Simulation summary

Crystal & Symmetry & Case & Functional & Remark & Result & experimental value \\
\hline
HfTiN2 & P4/mmm & 1 + 1 superlattice & PBE & - & electronic DOS in a window of about ±0.4 eV centered on the Fermi energy 0.425 states/eV per atom; free-carrier plasma energy averaged over all directions 7.749 eV; ab-plane unscreened plasma frequency 7.757 eV; Drude plasma energy ħω_p along the c axis 7.734 eV; bulk resistivity × MFP, directional mean 6.380 10⁻¹⁶ Ω m²; basal-plane ρλ 6.411 10⁻¹⁶ Ω m² & - \\
Zr (zirconium) & Fm-3m, no. 225 & - & LDA & - & electronic DOS in a window of about ±0.4 eV centered on the Fermi energy 1.431 states/eV per atom & - \\
NbHfC$_2$ & P4/nmm, no. 129 & 2 + 2 superlattice & PBE & - & electronic DOS in a window of about ±0.4 eV centered on the Fermi energy 0.294 states/eV per atom & - \\
rock salt zinc telluride & - & - & optB86b-vdW & - & electronic DOS in a window of about ±0.4 eV centered on the Fermi energy 0.478 states/eV per atom; E − E$_{WZ}$ 225.9 meV/atom & - \\
cubic zirconium(III) nitride & - & - & LDA & - & electronic DOS in a window of about ±0.4 eV centered on the Fermi energy 0.318 states/eV per atom & - \\
GaAlAu & F-43m, no. 216 & - & PBEsol & - & electronic DOS in a window of about ±0.4 eV centered on the Fermi energy 0.293 states/eV per atom; maximum phonon frequency at Γ (simulation cell) 257.2 cm^-1; formation energy referenced to the Fm-3m phases of AuGa$_2$ and AuAl$_2$ 2.230 meV/atom & - \\
AlB2-type zirconium boride & P6/mmm, no. 191 & - & r2SCAN & - & electronic DOS in a window of about ±0.4 eV centered on the Fermi energy 0.089 states/eV per atom & - \\
Al$_4$As$_3$N & P-43m, no. 215 & - & PBEsol & doubtful & electronic DOS in a window of about ±0.4 eV centered on the Fermi energy 0.077 states/eV per atom & - \\
ordered Ta$_{0.5}$Nb$_{0.5}$C & P4/mmm, no. 123 & - & PW91 & doubtful & electronic DOS in a window of about ±0.4 eV centered on the Fermi energy 0.332 states/eV per atom & - \\
Al$_2$OsCo & P4/mmm, no. 123 & - & rSCAN & - & electronic DOS in a window of about ±0.4 eV centered on the Fermi energy 0.605 states/eV per atom; formation energy referenced to the Pm-3m phases of OsAl and CoAl 7.387 meV/atom & - \\
body-centered cubic columbium & - & - & PBEsol & - & electronic DOS in a window of about ±0.4 eV centered on the Fermi energy 1.339 states/eV per atom & - \\
AlB2-type titanium diboride & - & - & PBEsol & - & electronic DOS in a window of about ±0.4 eV centered on the Fermi energy 0.139 states/eV per atom; isotropic shear modulus μ (Hill approximation) 270.9 GPa; E$_{VRH}$ 606.5 GPa; second-order elastic constant C$_{11}$ 680.0 GPa; second-order elastic constant C$_{12}$ 69.94 GPa; second-order elastic constant C$_{13}$ 108.9 GPa & shear modulus = 263 GPa, Young's modulus = 510 GPa (fibre, tensile), C11 = 654.5 GPa (single crystal, 300 K, rectangular parallelepiped resonance), C12 = 48 GPa (single crystal, dynamic resonance), C13 = 95.25 GPa (single crystal, 300 K) \\
hcp elemental barium & - & - & PBEsol & - & electronic DOS in a window of about ±0.4 eV centered on the Fermi energy 1.681 states/eV per atom; free-carrier plasma energy averaged over all directions 2.520 eV; ab-plane unscreened plasma frequency 2.564 eV; Drude plasma energy ħω_p along the c axis 2.429 eV; bulk resistivity × MFP, directional mean 26.30 10⁻¹⁶ Ω m²; basal-plane ρλ 25.78 10⁻¹⁶ Ω m² & - \\
rhombohedral elemental bismuth & R-3m, no. 166 & - & WC & doubtful & electronic DOS in a window of about ±0.4 eV centered on the Fermi energy 0.194 states/eV per atom & - \\
α-germanium & - & - & GFN1-xTB (tight binding) & - & electronic DOS in a window of about ±0.4 eV centered on the Fermi energy 0.060 states/eV per atom & - \\
AuCu$_2$Y$_3$ & P-3m1, no. 164 & - & LDA & - & electronic DOS in a window of about ±0.4 eV centered on the Fermi energy 0.697 states/eV per atom & - \\